Calculated properties

When PtS6Sn2 [P-31m] is calculated with rev-vdW-DF2, the average volume per atom is 22.2 Å3/atom.

When Mg2Zn3CdSe2Te4 [C2] is calculated with r²SCAN, the calculated band gap E_g is 1.67 eV.

We ran HSE06 on Ba3CaO4 [Cmmm] (at the lattice parameters of Sr3CaO4) and found that its calculated minimum direct energy gap is 2.309 eV.

We ran PBEsol on Al2CdLaPt2 [P-3m1] and found that its min. optical phonon freq. at Γ (imag. as negative) is 75.82 cm-1.

We ran TASK on HgMgS2 [P3m1] (uniaxial [1-100] strain of +0.75%) and found that its calculated minimum direct energy gap is 1.672 eV.

We ran HLE17 on Pb2InTaO6 (lead indium tantalate) [P4/mmm] (remark: doubtful) and found that its hole eff. mass (directional harmonic avg.) is 0.866 mₑ.

When AgNPtSr2 [P4/mmm] is calculated with HSE06, the E_form is -0.48 eV per atom.

We ran PBEsol on Be2Se3TeZn2 [C2] and found that its bulk modulus K is 67 GPa.

We ran TPSS on MgTe (magnesium telluride) [F-43m] and found that its calculated minimum direct energy gap is 2.656 eV. In the lab, MgTe (F-43m) shows a band gap of 3.5 eV (quoted in the Experimental column of Table 1).

When CGaOSc [P6_3mc] (at the lattice parameters of ScAlCO) is calculated with DD-PBE0, the calculated minimum direct energy gap is 3.199 eV.

When MoNb2Ti [C2/m] is calculated with PET-MAD-S 1.6 (machine-learned potential), the average volume per atom is 17.1 Å3/atom.

When In2Sr3Zn [P4/mmm] is calculated with r²SCAN, the average volume per atom is 32.1 Å3/atom.